Computed values

| formula | symmetry | system | method | remark | result | expt. |
|---|---|---|---|---|---|---|
| CN6O | Pnma | +2.25% biaxial strain in the (001) plane, other dimensions held | rev-vdW-DF2 | doubtful: two programs disagree under rev-vdW-DF2 | electron effective mass m* 3.49 m_0 | - |
| ordered MgS0.125Se0.875 | P3m1 | - | vdW-DF | doubtful: it includes the strain energy of another functional's geometry | E_form -1.43 eV atom⁻¹ | - |
| C28H12F4N4O2S2 | P-1 | at 4 GPa | r²SCAN+D3(BJ) | - | lowest optical-branch frequency at the BZ center (negative for an imaginary mode) 62.29 1/cm | - |
| Ir3Re2Zn | P4/mmm | - | HLE17 | - | reflectance at 589 nm 67.97 %; 589 nm refractive index 4.041; absorption index k at 589 nm 5.005; 193 nm refractive index 1.106; absorption index k at 193 nm 2.383 | - |
| CaNTa3 | Cmcm | - | r2SCAN | - | volume per atom 17.1 Å³/atom | - |
| C2H8IN | C2/m | - | HSE06+D3(BJ) | - | calculated VBM–CBM gap 5.62 eV | - |
| Li2MnSnSe4 | I-4 | +3% biaxial strain in the (110) plane | PBEsol+DMFT | - | calculated VBM–CBM gap 1.86 eV | unstrained Li2MnSnSe4 (orthorhombic): band gap = 2.03 eV |
| double perovskite barium iron molybdenum oxide | Fm-3m | -2.4% biaxial strain in the (110) plane | r2SCAN | - | DOS within ~0.2 eV of E_F 0.171 states/eV per atom; electron spin polarization in an energy window around E_F -100 %; maximum atom-resolved spin moment 3.883 Bohr magnetons; average in-plane stress (tensile positive) -8.269 GPa | Ba2FeMoO6 (Fm-3m): ordered moment = 4.1 μB (for Fe, give or take 0.1, at 10 K, by neutron diffraction, on a powder) |